Calculated properties

Calculations on As1 O8 Sr3 V1 (space group R3m, No. 160) with PBEsol+U yield a mean clamped-ion dielectric constant of 3.617, a long-wavelength refractive index n∞ averaged over polarisation directions of 1.902 and a double refraction (ne − no) of 0.016.
With HSE12+SOC, we obtain for Al1 In3 N3 Sb1 (space group Pmm2, No. 25) a theoretical Eg of 0.00 eV.
With PBEsol, we obtain for O1 Sc3 Sn1 (space group Pm-3m, No. 221) a formation energy of -1.63 eV per atom.
Calculations on Mg4 O1 P2 (space group I4/mmm, No. 139) with LDA yield a formation energy of -1.30 eV per atom.
With HSE06, we obtain for Cu1 Ni1 Sb1 (space group P4/nmm, No. 129) a theoretical Eg of 0.00 eV.
Calculations on Cu1 Fe1 Sb1 (space group P4/nmm, No. 129) with LDA yield a magnetization M of 0.73 μB per atom. When it is measured, the saturation moment per atom is 0.5667 μB (polycrystal, 2 K, SQUID magnetometry).
With PET-OMAD-S (machine-learned potential), we obtain for S1 Zr2 (space group P6_3/mmc, No. 194) a lowest zone-center optical phonon frequency (negative if imaginary) of 65.52 cm-1.
With PBEsol+D3(BJ), we obtain for Al2 In1 P3 (space group I-4m2, No. 119) (P = 2 GPa) a theoretical Eg^dir of 1.640 eV.
Calculations on Eu1 La1 Pd2 Sb2 (space group P-3m1, No. 164) with PET-OMat-S (machine-learned potential) yield an incompressibility of 64 GPa.
With r²SCAN+D4, we obtain for Ag1 Al1 Se1 Te1 (space group I2_12_12_1, No. 24) a theoretical Eg of 1.59 eV.
Calculations on Co1 Mo1 N2 (space group P6_3mc, No. 186) with PBEsol (remark: without LO-TO splitting) yield a maximum zone-center phonon frequency (no LO-TO splitting) of 800 cm-1.
Calculations on Mg1 O4 Si1 Zn1 (space group Cmc2_1, No. 36) with r²SCAN yield a me* of 0.35 m0.
With HSE06, we obtain for BaSr2CaSe4 (space group Cmmm) (+1.5% biaxial strain in the (010) plane, other dimensions held) a theoretical Eg of 2.95 eV.
With HSE06, we obtain for Fe1 Ga2 Mn1 (space group P4/mmm, No. 123) a theoretical Eg of 0.00 eV.
With r²SCAN+D3(BJ), we obtain for LaYGaZn (space group F-43m) a mean atomic volume of 24.3 Å³/atom.
With RPA@r²SCAN, we obtain for Ca1 O2 S1 Si1 (space group P4mm, No. 99) a formation energy of -2.48 eV per atom.
Calculations on KLiWO4 (space group I-4) with PBEsol yield a shear modulus (VRH average) of 12.63 GPa, a VRH Young's modulus of 31.27 GPa, a second-order elastic constant C11 of 51.82 GPa, a second-order elastic constant C12 of 12.21 GPa and a second-order elastic constant C13 of 12.79 GPa.
With MACE-MPA-0 (machine-learned potential), we obtain for BaZnGe (space group P63/mmc) (+2.4% biaxial strain in the (0001) plane) a lowest zone-center optical phonon frequency (negative if imaginary) of 60.98 cm-1.
Calculations on NaAgLiSb (space group P63mc) (-0.5% biaxial strain in the (0001) plane) with PBEsol yield a lowest zone-center optical phonon frequency (negative if imaginary) of 47.51 cm-1.
Calculations on Na1 O2 Rb1 Zn1 (space group C2/c, No. 15) with HSE06 yield a theoretical Eg of 3.39 eV.
With PET-MAD-S 1.6 (machine-learned potential), we obtain for Co1 Ge2 (space group Cmce, No. 64) (biaxially strained by +1.5% in the (100) plane) a mean atomic volume of 14.3 Å³/atom.
Calculations on Hg1 K1 Li1 Te2 (space group I-4m2, No. 119) with PET-OMAD-S (machine-learned potential) yield a lowest zone-center optical phonon frequency (negative if imaginary) of 47.42 cm-1.
Calculations on Br1 F1 Sn1 (space group C2/m, No. 12) with DD-PBE0 yield a theoretical Eg of 3.37 eV.
With SOGGA, we obtain for MgScAu2 (space group P4/mmm) a mean atomic volume of 18.0 Å³/atom.